Simulation summary

SnZrCa2O6 in Pmm2; r2SCAN+rVV10 (remark: doubtful: it includes the strain energy of another functional's geometry); E_form: -2.97 eV/atom
GaCsTe2 in Ama2; TPSS (remark: doubtful: it includes the strain energy of another functional's geometry); E_form: -0.75 eV/atom
NbOBrI2 in C2/m; r2SCAN+D3(BJ); E_form: -1.53 eV/atom
CuMoO4 in Cmmm; DFT (LDA) (remark: doubtful: it includes the strain energy of another functional's geometry); E_form: -1.82 eV/atom [experimental value: CuMoO4 (P-1): formation enthalpy = -226.6 kcal/mol, or -1.638 eV/atom]
Cu3Ni3Ir in I4mm; N12 (remark: doubtful: it includes the strain energy of another functional's geometry); E_form: 0.09 eV/atom
NiSc2Mg in P4/mmm; MACE-MPA-0 (machine-learned potential); E_form: -0.28 eV/atom
BiAlSe in Pnma; PET-OMat-S (machine-learned potential); E_form: -0.42 eV/atom
BiIn2IrO8 in Cmmm; DFT-PBEsol; E_form: -1.19 eV/atom
silicon phosphide (SiP) in C2/m; OFR2 (remark: doubtful: it includes the strain energy of another functional's geometry); E_form: -0.15 eV/atom [experimental value: SiP (Cmc21): formation enthalpy = -62 kJ/mol (298 K, relative to white phosphorus)]
SrFeAl2 in Cmcm; DFT-PBEsol (remark: not the ground state); E_form: -0.09 eV/atom
La3Ni2Ge2 in Immm; vdW-DF-cx (remark: doubtful: it includes the strain energy of another functional's geometry); E_form: -0.67 eV/atom
hexagonal InNi3, in the ferromagnetic phase; OFR2; E_form: -0.09 eV/atom [experimental value: InNi3 (P63/mmc): formation enthalpy = -46.93 kJ/mol (298.15 K, experimental value quoted from Schmid)]
Nb2LiNaS4 in P-3m1; DFT-PBEsol; E_form: -1.37 eV/atom
Mg4CaBaAs4 in Cmmm; PET-OMAD-S (machine-learned potential); E_form: -0.83 eV/atom
Tl5Zr4Sc in P4/mmm; DFT-PBEsol; E_form: -0.22 eV/atom
VW3Se8 in P-6m2; r2SCAN+D3(BJ) (remark: doubtful: it includes the strain energy of another functional's geometry); E_form: -0.68 eV/atom
Mo2NbS4Se2 in P3m1; vdW-DF2 (remark: doubtful: it includes the strain energy of another functional's geometry); E_form: -0.81 eV/atom
GaSeO in P1; MACE-MPA-0 (machine-learned potential) (remark: doubtful); E_form: -1.15 eV/atom
ordered GaTe0.5S0.5 in P3m1, 17% unlike-species pairs, P3m1 ordering; PET-OMAD-S+D3(BJ) (machine-learned potential); E_form: -0.43 eV/atom
Zn2GeSnAs4 in I-42m; DFT-PBEsol; E_form: -0.13 eV/atom
Si2GeC3 in Cm, 50% unlike-species pairs, Cm ordering; DFT-r2SCAN; E_form: -0.13 eV/atom
molybdenum disulfide (MoS2) in C2/m; rVV10; E_form: -0.81 eV/atom [experimental value: MoS2 (P63/mmc): formation enthalpy = -276.01 kJ/mol (298 K)]
RhTa in Cmmm; SOGGA; E_form: -0.43 eV/atom
Hf4ZrSe5Te5 in P3m1; rMS-RPBEl (remark: doubtful: it includes the strain energy of another functional's geometry); E_form: -1.06 eV/atom
Ni6MnTiSc4 in P-3m1; DFT-PBEsol; E_form: -0.43 eV/atom
AlMg3B8 in P6/mmm; DFT (LDA) (remark: doubtful: it includes the strain energy of another functional's geometry); E_form: -0.16 eV/atom
NbHf2ScC4 in P2/m; DFT-PBEsol; E_form: -0.85 eV/atom
Pd2Mo in Immm; DFT-HSE06 (remark: doubtful: it includes the strain energy of another functional's geometry); E_form: -0.11 eV/atom
TaVGe in I4/mmm; DFT-PBEsol; E_form: -0.15 eV/atom
MnPtFe6 in P-6m2; DFT-r2SCAN; E_form: 0.05 eV/atom
zinc cyanamide (ZnCN2) in R-3m; RPA@r2SCAN; E_form: -0.01 eV/atom
CoIrMo4Si2 in P-4m2; DFT-HSE06; E_form: -0.14 eV/atom